Simulation summary

[r2SCAN meta-GGA] titanium phosphide Ti3P (P4_2/n): net moment = 0.00 μB/atom
[HSE06 hybrid DFT] CaCdSeS (P3m1): theoretical least direct gap = 1.68 eV
[r2SCAN meta-GGA] Ti3GeO8 (C222): shear modulus = 69 GPa, Young's modulus = 185 GPa
[HSE06 hybrid DFT] cadmium ruthenium oxide CdRuO4 (P2/c), temperature: 300 (remark: without scattering by spins): lattice thermal conductivity in its best direction at 300 K by the Boltzmann equation in HSE06 = 4.31 W/(m K), mean lattice thermal conductivity with one isotope of each element at 300 K by the Boltzmann equation in HSE06 = 2.88 W/(m K), lattice thermal conductivity along a at 300 K by the Boltzmann equation in HSE06 = 2.62 W/(m K), lattice thermal conductivity along b at 300 K by the Boltzmann equation in HSE06 = 4.31 W/(m K), lattice thermal conductivity along c at 300 K by the Boltzmann equation in HSE06 = 1.68 W/(m K)
[ensemble Monte Carlo (on r2SCAN's valleys corrected by HSE06, with an input set by hand)] NaAlS2 (I-42d), bands: hse06, direction: fastest, kelvin: 300, field: 100, length: 50, screening: 0.04 (remark: with an input chosen by hand): maximum drift velocity of electrons = 1.40 10⁷ cm/s, field at which electrons reach 90% of their maximum velocity = 57 kV/cm, field at the electrons' peak velocity = 83 kV/cm, fall of the electrons' velocity between the field of its maximum and twice that field = 20 %, drift velocity of electrons at 100 kV/cm = 1.37 10⁷ cm/s, mean energy of electrons at 100 kV/cm = 0.331 eV
[HSE06 with spin-orbit coupling] kesterite Cu2ZnSnSe4 (I-4): excess of the least direct gap over the band gap by HSE06 with spin-orbit coupling = 0.00 eV, narrowing of HSE06's band gap by spin-orbit coupling = 0.08 eV
[r2SCAN+rVV10] Mg3SeS2 (P-3m1), (01-12) surface: surface energy = 0.58 J/m2
[Boltzmann equation in r2SCAN] wurtzite-derived Zn2PN3: share of the lattice thermal conductivity that is tunnelling between modes at 300 K by the Boltzmann equation in r2SCAN = 1.00 %, ratio of the best direction's lattice thermal conductivity to the worst's at 300 K by the Boltzmann equation in r2SCAN = 1.26, lattice thermal conductivity in its worst direction at 300 K by the Boltzmann equation in r2SCAN = 26.95 W/(m K), mean width of the phonons, as a share of their frequency, at 300 K by the Boltzmann equation in r2SCAN = 1.10 %, mean lattice thermal conductivity at 300 K by the Boltzmann equation in r2SCAN = 30.13 W/(m K), mean lattice thermal conductivity in r2SCAN at 300 K in grains of 20 nm = 4.34 W/(m K)
[r2SCAN+rVV10] barium lanthanum oxide Ba3LaO4 (C2/m): bulk modulus = 88 GPa
[r2SCAN meta-GGA] SrPd (Cmcm): bulk modulus = 43 GPa
[r2SCAN+rVV10] Hg5Pb intermetallic (Pmmn): ratio of the second-greatest to the greatest of the three principal plasma energies = 0.95, share of sunlight that a flat surface absorbs = 26 %, transmittance of daylight through a film 10 nm thick = 19 %, plasmonic quality −ε1/ε2 at 532 nm = 0.63, reflectance at 532 nm = 67 %, contrast of the reflectance between polarisations at 532 nm = 2 points
[HSE06 hybrid DFT] BeGeAs2 (I-42d): lattice thermal conductivity in its best direction at 300 K by the Boltzmann equation in HSE06 = 50.98 W/(m K)
[r2SCAN meta-GGA] neodymium nickel germanide NdNiGe2 (Cmcm): volume = 18.5 Å³/atom
[HSE06 hybrid DFT] lanthanum rhodium oxide La4RhO7 (C2/m): theoretical least direct gap = 1.41 eV
[HSE06 hybrid DFT] ZnInAsSe (R3m): net moment = 0.00 μB/atom
[r2SCAN+U, with HSE06's ε∞] alpha-KGdW2O8: static permittivity = 13.1
[r2SCAN+D3] orthorhombic-I ZrO2 (Pbca) (remark: with a line 68% as strong at 404 cm⁻¹): strongest Raman line above 50 cm⁻¹ = 340 cm⁻¹
[Meep, on r2SCAN] bismuth indium oxide BiInO4 (Cmmm): contrast of the mask's dense lines = 99.9 %, mask's difference in best focus between two pitches = 16.2 nm
[r2SCAN+rVV10] Ag5SbS4 (Cc), (111) surface: surface energy = 0.50 J/m2
[Boltzmann equation in r2SCAN] titanium tin oxide TiSn2O6 (P-42_1m): share of the lattice thermal conductivity that is tunnelling between modes at 300 K by the Boltzmann equation in r2SCAN = 11.13 %, mean width of the phonons, as a share of their frequency, at 300 K by the Boltzmann equation in r2SCAN = 3.01 %, mean lattice thermal conductivity at 300 K by the Boltzmann equation in r2SCAN = 7.07 W/(m K), mean lattice thermal conductivity in r2SCAN at 300 K in grains of 20 nm = 3.59 W/(m K)
[HSE06 hybrid DFT] orthorhombic BaSi2O5: theoretical least direct gap = 6.77 eV
[derived from displacements and Berry phases for the dielectric response (r2SCAN+U)] Li4FeSbO6 (C2): mean frequency of the polar vibrations = 227 cm⁻¹
[r2SCAN meta-GGA] ZrNb2C3 (P-3m1): logarithmic mean energy of the phonons that couple in r2SCAN = 29.0 meV, London penetration depth without defects in r2SCAN = 47 nm, coherence length without defects in r2SCAN = 64 nm, spread of the superconducting gap over the Fermi surface in r2SCAN = 21 %, product of λ and the phonons' mean square energy in r2SCAN = 1247 meV²
[DFT (PBEsol)] AlGeO3 (P-31m), temperature: 300: lattice thermal conductivity along c at 300 K by the Boltzmann equation in PBEsol = 28.58 W/(m K)
[r2SCAN+rVV10] TeO3 (R-3c), (21-31) surface: surface energy = 1.54 J/m2
[HSEsol] barium gallium arsenide Ba3Ga2As4 (Pnma): energy of formation = -1.02 eV/atom
[r2SCAN meta-GGA] magnesium manganese selenide MgMnSe2 (P-4m2): largest atomic moment = 4.28 μB, magnetisation = 0.00 T, lead of parallel spins over the best other order = -75 meV per magnetic atom
[r2SCAN+rVV10] strontium silver tin selenide SrAg2SnSe4 (I222), (010) surface: surface energy = 0.34 J/m2
[r2SCAN+U] Ni4Nb2O9 (P-3c1): energy of formation = -2.06 eV/atom
[r2SCAN meta-GGA] CaSnO3 (R-3): bulk modulus = 138 GPa; vs measured: CaSnO3 (Pnma): bulk modulus 162.6 GPa (single crystal, single-crystal X-ray diffraction under pressure)
[DD-r2SCANH with spin-orbit coupling] Zn2(PO4)(OH) (P-1): excess of the least direct gap over the band gap by DD-r2SCANH = 0.09 eV
[r2SCAN meta-GGA] LiY4Al3 (Im-3m): volume = 23.8 Å³/atom